First-principles data

1. SrYCuTeS2 (space group Cmcm): hybrid DFT (HSE06) theoretical smallest direct gap 1.50 eV, bandgap calculated with spin–orbit coupling (SOC) 1.42 eV, theoretical spin-orbit-corrected direct band-gap energy 1.43 eV
2. Na2CuHgF8 (space group P-1): hybrid DFT (HSE06) theoretical smallest direct gap 2.74 eV, bandgap calculated with spin–orbit coupling (SOC) 2.21 eV
3. C8H9CuF8N4Sb (space group P4/nmm): hybrid DFT (HSE06) theoretical smallest direct gap 3.78 eV, bandgap calculated with spin–orbit coupling (SOC) 3.67 eV
4. LaSe2F (space group C2/m): hybrid DFT (HSE06) theoretical smallest direct gap 1.32 eV, bandgap calculated with spin–orbit coupling (SOC) 1.10 eV
5. Rb2NiAs2 (space group Cmcm): hybrid DFT (HSE06) theoretical smallest direct gap 1.60 eV, bandgap calculated with spin–orbit coupling (SOC) 1.56 eV
6. magnesium germanium nitride (MgGeN2) (space group Cm): DFT (r2SCAN) theoretical smallest direct gap 1.95 eV; vs lab value: MgGeN2 (Pna21): band gap 4.28 eV (film, optical transmittance)
7. C14H20N2O4 (space group C2/c): hybrid DFT (HSE06) theoretical smallest direct gap 4.36 eV, bandgap calculated with spin–orbit coupling (SOC) 4.33 eV
8. Cs3Hg2PdF9 (space group P-3m1): DFT (r2SCAN) theoretical smallest direct gap 1.46 eV, bandgap calculated with spin–orbit coupling (SOC) 1.15 eV
9. Ag5(AsO4)F2 (space group Amm2): hybrid DFT (HSE06) theoretical smallest direct gap 1.52 eV, bandgap calculated with spin–orbit coupling (SOC) 1.15 eV, theoretical spin-orbit-corrected direct band-gap energy 1.49 eV
10. C9H6DyN3O7 (space group P-1): hybrid DFT (HSE06) (remark: 4f levels left out) theoretical smallest direct gap 3.26 eV
11. Ca2MnAl2Si3O13 (space group P21/m): hybrid DFT (HSE06) theoretical smallest direct gap 1.50 eV
12. Tl2PuBr6 (space group P-31m): hybrid DFT (HSE06) theoretical smallest direct gap 1.36 eV
13. Fr2MgTe2 (space group Ibam): hybrid DFT (HSE06) theoretical smallest direct gap 2.97 eV, bandgap calculated with spin–orbit coupling (SOC) 2.62 eV, theoretical spin-orbit-corrected direct band-gap energy 2.73 eV
14. C15H10KNO5 (space group P21): hybrid DFT (HSE06) theoretical smallest direct gap 2.97 eV, bandgap calculated with spin–orbit coupling (SOC) 2.93 eV
15. CoMn3O8 (space group R-3m): hybrid DFT (HSE06) theoretical smallest direct gap 2.70 eV
16. CsLi2TlCl6 (space group Cm): hybrid DFT (HSE06) theoretical smallest direct gap 3.40 eV, bandgap calculated with spin–orbit coupling (SOC) 3.29 eV, theoretical spin-orbit-corrected direct band-gap energy 3.41 eV
17. CsTiF4 (space group P4/nmm): hybrid DFT (HSE06) theoretical smallest direct gap 3.52 eV
18. C28H22N2Nd2O18 (space group P-1): r²SCAN+rVV10 (remark: 4f levels left out) theoretical smallest direct gap 3.37 eV
19. K2NaTcO4 (space group I-4): hybrid DFT (HSE06) theoretical smallest direct gap 2.21 eV, bandgap calculated with spin–orbit coupling (SOC) 1.95 eV
20. YPaN2Se (space group I4mm): DFT (r2SCAN) theoretical smallest direct gap 2.05 eV, bandgap calculated with spin–orbit coupling (SOC) 1.74 eV
21. Na3Ce2TiS6 (space group C2/m): hybrid DFT (HSE06) theoretical smallest direct gap 2.26 eV
22. Ca2PaScBi4 (space group P2/m): hybrid DFT (HSE06) theoretical smallest direct gap 0.38 eV, bandgap calculated with spin–orbit coupling (SOC) 0.00 eV
23. MnIrCl6 (space group C2): hybrid DFT (HSE06) theoretical smallest direct gap 0.35 eV
24. K4Ru2OF10 (space group I4/mmm): hybrid DFT (HSE06) theoretical smallest direct gap 1.95 eV, bandgap calculated with spin–orbit coupling (SOC) 1.91 eV
25. CdI2-type hafnium disulfide: GW (G₀W₀@r²SCAN) theoretical smallest direct gap 3.07 eV, quasiparticle renormalization factor Z at the VBM 0.76, quasiparticle weight at the conduction band minimum 0.78, bandgap calculated with spin–orbit coupling (SOC) 2.21 eV, theoretical spin-orbit-corrected direct band-gap energy 3.06 eV; vs lab value: band gap 1.96 eV (indirect)
26. Fr2NaMo3F12 (space group R-3m): hybrid DFT (HSE06) theoretical smallest direct gap 3.76 eV
27. Li4NpS5 (space group I4/m): hybrid DFT (HSE06) theoretical smallest direct gap 1.61 eV
28. Cs2NdTbS4 (space group P-3m1): hybrid DFT (HSE06) (remark: 4f levels left out) theoretical smallest direct gap 3.51 eV
29. LiBe2AlSe4 (space group I-42m): DFT (r2SCAN) theoretical smallest direct gap 3.26 eV
30. C6H10Ag2I2N2S2 (space group P-1): hybrid DFT (HSE06) theoretical smallest direct gap 2.10 eV, bandgap calculated with spin–orbit coupling (SOC) 1.91 eV, theoretical spin-orbit-corrected direct band-gap energy 1.97 eV
31. C12H30Cl2N2NiO6 (space group P-1): hybrid DFT (HSE06) theoretical smallest direct gap 5.98 eV
32. In6WO12 (space group R-3): hybrid DFT (HSE06) theoretical smallest direct gap 3.72 eV, bandgap calculated with spin–orbit coupling (SOC) 3.70 eV, theoretical spin-orbit-corrected direct band-gap energy 3.72 eV